hexagonal Li2CuAs in P6_3/mmc / DFT-PBEsol / volume: 14.5 Å³ per atom
hexagonal W2Ti3C5 in P-6m2 / DFT-PBEsol / volume: 10.4 Å³ per atom
monoclinic Ag2Hf2NbPO10 in C2 / DFT-r2SCAN / volume: 14.2 Å³ per atom
monoclinic lutetium niobate in C2/m / vdW-DF-C09 / volume: 14.8 Å³ per atom
L12 CrPd3 in Pm-3m / mBEEF (remark: not the ground state) / volume: 14.5 Å³ per atom
rhombohedral Mg4SnSe2Te3 in R3m, (0001) biaxial strain, ε = -1% / DFT-r2SCAN / volume: 24.9 Å³ per atom
tetragonal CsLiHgTe2 in I-4m2 / PET-MAD-S 1.6 (machine-learned potential) / volume: 34.2 Å³ per atom
KAgAlF6 in C2 / r2SCAN+SOC / volume: 15.8 Å³ per atom
NaZr2PTe2 in R-3m / DFT-HSE06 / volume: 24.0 Å³ per atom
YPtAuAg in I-4m2 / PET-OMat-S (machine-learned potential) / volume: 19.1 Å³ per atom
Te3SeO8 in C2 / DFT-PBEsol / volume: 14.4 Å³ per atom [experimental value: Te3SeO8 (P-1): volume = 14.64 Å³/atom (diffraction)]
CsRbHg2Bi2 in P4mm / DFT (LDA) / volume: 33.5 Å³ per atom
TaRu3 in I4/mmm / DFT-HSE06 / volume: 14.3 Å³ per atom
orthorhombic MoRh2Cu in Pmmm / DFT-r2SCAN / volume: 13.6 Å³ per atom
Nb4Ni4SiGe3 in I4mm, +0.75% uniaxial strain along [110] / SevenNet-0 (machine-learned potential) / volume: 14.4 Å³ per atom
hexagonal pentacopper silicide in P-62m, under uniaxial strain of -3% in the [11-20] direction / HISS / volume: 11.8 Å³ per atom
tetragonal Pd3CuGa2 in P4/mmm / HSE12s / volume: 14.1 Å³ per atom
Ba3SrAu2O4I2 in Cm / DFT-PBEsol / volume: 26.8 Å³ per atom
trigonal In3N2P in P3m1 / SevenNet-0 (machine-learned potential) / volume: 19.1 Å³ per atom
tetragonal Y2NBi in P4/nmm / DFT-r2SCAN / volume: 23.4 Å³ per atom
monoclinic SiGe3Cl8 in Pm / HSE06+D3 / volume: 30.9 Å³ per atom
ZnCd2SeTe2 in P3m1 / DFT-PBEsol / volume: 30.1 Å³ per atom
orthorhombic In5NAs4 in Imm2 / MACE-MPA-0 (machine-learned potential) / volume: 26.3 Å³ per atom
rhombohedral Cd2YAsO6 in R3 / DFT-r2SCAN / volume: 12.1 Å³ per atom